Computed values

PdSb2 in Pnnm, uniaxially strained by -2.4% along [010] | DFT-r2SCAN | volume 23.7 Å³/atom; vs measured: unstrained PdSb2 (Pa-3): volume = 22.45 Å³/atom (diffraction)
ZrGeO4 in Cmmm | vdW-DF-cx | transverse speed of sound in a polycrystal 4.202 km/s | elastic Debye temperature 620.6 K
Cs2AgBiCl6 double perovskite, (001) biaxial strain, ε = -0.8% | DFT-PBEsol | lowest optical phonon at the zone centre (negative if imaginary) -25.52 cm⁻¹ | mean electronic relative permittivity 4.509 | long-wavelength refractive index (mean over directions) 2.123 | birefringence (extraordinary less ordinary index) -0.026
NbO in Pm-3m, +3% biaxial strain in the (110) plane | DFT-PBEsol | calculated band gap 0.00 eV; vs measured: unstrained NbO (NaCl type, Pm-3m): band gap = 0 eV (a metal, no gap)
Ba6SnGeO2 in Fm-3m | WC | calculated band gap 0.00 eV
Pb3O4 in Pbam, (100) plane strained biaxially by +1.5%, remaining dimensions unchanged | DFT-PBEsol (remark: without LO-TO splitting) | highest zone-center phonon frequency 484 cm-1; vs measured: unstrained Pb3O4 (minium, P42/mbc): highest zone-centre phonon = 548 cm⁻¹ (powder, 295 K, micro-Raman)
LuYO3 in P21/m | DFT-HSE06 | mean electron effective mass 0.55 m_e
IrAsO4 in I41md | DFT-PBEsol | volume 10.4 Å³/atom
ScTlGeF6 in P312 | DFT-PBEsol (remark: without LO-TO splitting) | highest zone-center phonon frequency 467 cm-1
Ti2SiN in R-3m | rVV10 | volume 12.8 Å³/atom
V2Sn in I4/mmm | rVV10 | volume 16.3 Å³/atom
HfPtCuIn in F-43m | DFT-HSE06 | density of states within about 0.2 eV of the Fermi level 0.237 states/eV per atom | mean Fermi velocity 5.322 10⁵ m/s
TaZnPtNi in I-4m2 | DFT-PBEsol | volume 14.0 Å³/atom
RhCu2Ga in P4/mmm | DFT (LDA) (remark: doubtful: differences from other cells or methods may come from unequal k-meshes, smearings or other settings; without LO-TO splitting) | highest zone-center phonon frequency 263 cm-1
MgSiPAs in I212121 | DFT-PBEsol | transverse speed of sound in a polycrystal 3.129 km/s | elastic Debye temperature 372.2 K
ZrTiSi in I4/mmm, +2.4% biaxial strain in the (001) plane, other dimensions held | PET-OMat-S (machine-learned potential) | energy relative to the unstrained cell 17.11 meV/atom | mean in-plane stress, positive in tension 6.082 GPa